Calculated properties

When ordered CrTa0.5Nb0.5C2 (space group R-3m) is calculated with r2SCAN, the D(E) averaged from about 0.2 eV below to about 0.2 eV above E_F is 0.367 states/eV per atom, the spin polarisation in the vicinity of the Fermi level is 32.82 % and the maximum local spin moment is 2.257 μB. When a neutral interstitial H atom (H_i) in ordered Ga0.5Al0.5P0.25As0.75 (space group Pmm2) (calculated in a cell of 32 atoms) is calculated with r2SCAN, the total spin moment per cell is 0.989 μB and the maximum local spin moment is 0.082 μB. We ran HSE06 on the (010) facet of Ba2 Ca1 O6 Ta1 (space group C2/m) (11.9 Å slab) and found that its D(E) averaged from about 0.2 eV below to about 0.2 eV above E_F is 0.616 states/eV per atom. When the (100) facet of Ru1 Zn3 (space group I4/mmm) (9.3 Å slab) is calculated with LDA (remark: doubtful: it includes the strain energy of another functional's geometry), the E_surf is 2.43 J m-2. When Ag1 Pt1 Y2 (space group P4/mmm) is calculated with PBEsol, the elastic tensor component C33 is 118.5 GPa, the elastic tensor component C44 is 36.82 GPa, the Poisson's ratio from the Hill-averaged bulk and shear moduli is 0.351, the polycrystalline longitudinal sound velocity is 3.852 km/s, the S-wave velocity of the polycrystalline material is 1.846 km/s and the Debye temperature from elastic constants is 221.5 K. When an As dopant on a S site (AsS) (site 2 of 3) in ordered MgPb2S1.5Se1.5 (space group P1) (1/6 substitution) is calculated with PET-OMat-S (machine-learned potential), the substitution energy E_sub is 1.57 eV. We ran BLYP on Pd8AuIn2 (space group Immm) and found that its D(E) averaged from about 0.4 eV below to about 0.4 eV above E_F is 0.573 states/eV per atom. When Ag1 S2 Y1 (space group P2/m) is calculated with SevenNet-0 (machine-learned potential), the ΔH_f is -1.33 eV atom⁻¹. We ran r2SCAN on a Sb dopant on a Sn site (SbSn) (next to 4 Si) in Ge2 Si4 Sn1 (space group Cm) (1/6 substitution) and found that its calculated energy of the lowest unoccupied state relative to the highest occupied state is 0.000 eV. We ran r2SCAN on Au2 Cu1 Sn3 (space group Cmcm) and found that its ΔH_f is -0.07 eV atom⁻¹. We ran HSE06 on antiferrodistortive SrTiO3 and found that its calculated bandgap energy is 3.37 eV. Measurements on it find a band gap of 3.26 eV (perovskite, single crystal, 3 K, optical absorption). We ran r2SCAN on neutral Rh on the In site (RhIn) in In1 P1 Rh2 (space group Pmmn) (calculated in a cell of 32 atoms) and found that its D(E) averaged from about 0.4 eV below to about 0.4 eV above E_F is 0.404 states/eV per atom.